crystal	space group	case	method	remark	result	lab value
rock-salt ZrN	Fm-3m, cubic	-	PBE	-	density 7.211 g/cc; mean distance to the closest neighbouring atom 2.297 Å; unit-cell parameter a 4.594 Å; average Zr-site bond length (6 nearest neighbors) 2.297 Å	density 7.1 g/cm³, a = 4.57 Å
Sr2HfZrO6	P21/c	+2.4% biaxial strain in the (001) plane	HSE06@PBE	-	calculated minimum vertical band gap 5.486 eV	-
CuLaOS	P4/nmm, tetragonal	(001) biaxial strain, ε = -2%	PBEsol	-	ε_zz (z normal to the (001) plane) 2.196 %	-
Rb2MnF6	Fm-3m	-0.8% biaxial strain in the (111) plane	optB88-vdW+U	-	net magnetic moment μ 0.33 μ_B/atom	-
InScLa2O6	P4/mmm, tetragonal	-	PET-OMat-S (machine-learned potential)	-	average volume per atom 14.0 A^3/atom	-
NiCoOsSi6	Imm2, orthorhombic	-	MS2	-	average DOS within approximately ±0.2 eV of the Fermi level 0.330 states/eV per atom	-
NbO2	I41/amd, tetragonal	-	PBE	doubtful: it includes the strain energy of another functional's geometry	structural energy difference relative to the C2/m form 16.61 meV per atom	-
pyrite-type SnO2	Pa-3, cubic	-	r2SCAN	-	ν (Hill average) 0.291; aggregate compressional wave velocity V_P 7.212 km s⁻¹; isotropic aggregate V_S 3.913 km s⁻¹; Debye temperature from elastic constants 583.8 K	SnO2 (P42/mnm): Poisson's ratio 0.29 (single crystal, Voigt-Reuss-Hill average of ultrasonic elastic constants), Debye temperature 570 K; SnO2 (cassiterite, P42/mnm): longitudinal speed of sound 6.95 km/s (mean value for mineral), transverse speed of sound 3.4 km/s
ZrPbO3	Amm2, orthorhombic	under uniaxial strain of -0.75% in the [010] direction	PET-OMat-S (machine-learned potential)	-	softest optical mode frequency at q = 0 (negative if unstable) -67.03 1/cm	-
BiPO4	Cmcm	+1.5% biaxial strain in the (010) plane	PBEsol	-	average volume per atom 13.6 A^3/atom	unstrained BiPO4 (P21/m): volume 13.44 Å³/atom (diffraction)
Cd5SeTe4	I4/mmm, tetragonal	-	revTPSS	doubtful: it includes the strain energy of another functional's geometry	ΔE_f -0.29 eV/atom	-
hexagonal LiIO3	-	(0001) biaxial strain, ε_∥ = +2%, ε_⊥ = 0	HSE06@PBE	-	calculated minimum vertical band gap 5.243 eV	-
Zn2SeTe	Pmc21, orthorhombic	-	PBE+D3(BJ)	-	average volume per atom 25.7 A^3/atom	-
CsAlMo2O8	P-3m1	-	PBEsol	-	calculated bandgap 3.95 eV	-
WSiC2	P3m1	+2.25% biaxial strain in the (0001) plane, other dimensions held	PBE	-	average DOS within approximately ±0.2 eV of the Fermi level 0.256 states/eV per atom; Fermi velocity averaged over the Fermi surface 4.660 10⁵ m/s; strain-induced change in total energy 18.57 meV per atom; average in-plane normal stress (+ tensile, − compressive) 10.80 GPa	-
spinel Co3Se4	-	-	PBE	doubtful	net magnetic moment μ 0.03 μ_B/atom	-
Pb2SrBaO6	Imm2, orthorhombic	-	PBEsol	-	calculated bandgap 0.40 eV	-
AlGaBN3	Cm, monoclinic	-	rev-vdW-DF2	-	calculated minimum vertical band gap 2.200 eV	-
MgHgS2	P3m1, trigonal	under uniaxial strain of +2% in the [0001] direction	SevenNet-l3i5 (machine-learned potential)	-	strain-induced change in total energy 1.892 meV per atom; axial stress under uniaxial loading (tensile positive) 1.227 GPa	-
AlCu3Ni2	Pm, monoclinic	(001) biaxial strain, ε = -2.4%	EAM (force field)	-	strain-induced change in total energy 9.936 meV per atom; average in-plane normal stress (+ tensile, − compressive) -5.935 GPa	-
AlGa4As4Sb	Imm2, orthorhombic	under uniaxial strain of -1.2% in the [001] direction	r2SCAN	-	calculated minimum vertical band gap 0.558 eV	-
PdK2F6	Fm-3m, cubic	-	PBEsol	-	average volume per atom 15.6 A^3/atom	PdK2F6 (P-3m1): volume 14.68 Å³/atom (diffraction)
epsilon1-Cu3Ge	-	-	PBEsol	-	average volume per atom 12.2 A^3/atom	-
ZnCdCu2F8	I422	-	PBE	-	net magnetic moment μ 0.17 μ_B/atom	-